ordered In0.5Ga0.5P (P3m1) / r2SCAN meta-GGA / atomic volume: 23 Å^3/atom
ordered AlAs0.5Sb0.5 (Pmn21), under uniaxial strain of -1.5% in the [010] direction / MACE-MPA-0 (machine-learned potential) / atomic volume: 26 Å^3/atom
nickel oxide (NiO) (R-3m), +2% (11-20) biaxial strain / rigid-ion Morse (force field) / atomic volume: 9 Å^3/atom; vs measured: unstrained NiO (Fm-3m): volume = 9.11 Å³/atom (diffraction)
gold copper germanide (AuCu3Ge4) (P2/m), under uniaxial strain of -1.5% in the [100] direction / GGA-PBEsol / atomic volume: 16 Å^3/atom
Na2TaNbO6 (Pm) / MACE-MPA-0 (machine-learned potential) (remark: doubtful) / atomic volume: 13 Å^3/atom
MoAl5 intermetallic (R-3c) / DFT-LDA / atomic volume: 15 Å^3/atom; vs measured: volume = 15.47 Å³/atom (diffraction)
2H-Si0.5Ge0.5 / GGA-PBE / atomic volume: 22 Å^3/atom
lanthanum bismuth aluminum oxide (LaBiAl2O6) (I-42m), under uniaxial strain of -1% in the [001] direction / GGA-PBEsol / atomic volume: 11 Å^3/atom
beta-Pt2Si, -2.4% (0001) biaxial strain / GGA-PBEsol / atomic volume: 14 Å^3/atom; vs measured: unstrained Pt2Si (I4/mmm): volume = 15.49 Å³/atom (diffraction)
Ni2AuIn3 intermetallic (Cmmm) / GGA-PBEsol / atomic volume: 18 Å^3/atom
GeSc4Te7 (P-3m1), +0.8% biaxial strain in the (0001) plane / rev-vdW-DF2 / atomic volume: 29 Å^3/atom
nickel indium antimonide (Ni2InSb) (P21), at 16 GPa / r2SCAN meta-GGA / atomic volume: 15 Å^3/atom
ordered In0.75Ga0.25N (P3m1), under uniaxial strain of -1.6% in the [0001] direction / GGA-PBE / atomic volume: 15 Å^3/atom
Fe5Co2 intermetallic (Fmmm), -2.4% (001) biaxial strain / EAM (force field) / atomic volume: 11 Å^3/atom
CuV2Se4 (Fd-3m) / WC / atomic volume: 20 Å^3/atom
sillimanite (Al2O5Si) / MACE-MPA-0+D3(BJ) (machine-learned potential) / atomic volume: 11 Å^3/atom; vs measured: volume = 10.38 Å³/atom (298 K, diffraction)
Ru3NiGeSi3 (Pm) / optB88-vdW / atomic volume: 14 Å^3/atom
rock salt CdSe / GGA-PBE / atomic volume: 24 Å^3/atom; vs measured: CdSe (P63mc): volume = 28.05 Å³/atom (diffraction)
ZrSi2N4 (Pm) / GGA-PBE / atomic volume: 12 Å^3/atom
Ta2Nb5N7 (C2/m) / MACE-MPA-0 (machine-learned potential) / atomic volume: 11 Å^3/atom
τ-B6Co21Mo2 / GGA-PBE / atomic volume: 10 Å^3/atom
TaReTe4 (P-6m2) / rev-vdW-DF2 / atomic volume: 26 Å^3/atom
yttrium scandium indium nitride (YScIn2N4) (R-3m), under uniaxial strain of -3% in the [11-20] direction / r2SCAN meta-GGA / atomic volume: 13 Å^3/atom
ordered WS0.75Se1.25 (Cm) / PET-OMat-S+D3(BJ) (machine-learned potential) / atomic volume: 19 Å^3/atom
aluminum nitride (AlN) (P-6m2) / PET-MAD-S 1.6 (machine-learned potential) / atomic volume: 9 Å^3/atom; vs measured: AlN (P63mc): volume = 10.43 Å³/atom (diffraction)
magnesium aluminum titanium oxide (MgAl2TiO6) (P4/mmm) / GGA-PBEsol / atomic volume: 9 Å^3/atom
aluminum molybdenum nitride (AlMoN2) (P-3m1), at 6 GPa / GGA-PBE / atomic volume: 9 Å^3/atom
Cu / PW91 / atomic volume: 12 Å^3/atom; vs measured: volume = 11.58 Å³/atom (diffraction)
lithium platinum fluoride (LiPtF6) (R-3), under uniaxial strain of -0.5% in the [0001] direction / MACE-MPA-0 (machine-learned potential) / atomic volume: 14 Å^3/atom
L12 Ni3Pd / DFT-LDA / atomic volume: 11 Å^3/atom
WMoSSe3 (P3m1), -2% biaxial strain in the (0001) plane / CHGNet 0.3.0+D3(BJ) (machine-learned potential) / atomic volume: 19 Å^3/atom
B2 AlNi (Pm-3m), at 8 GPa / GGA-PBE / atomic volume: 12 Å^3/atom; vs measured: AlNi (Pm-3m) at ambient pressure: volume = 11.96 Å³/atom (diffraction)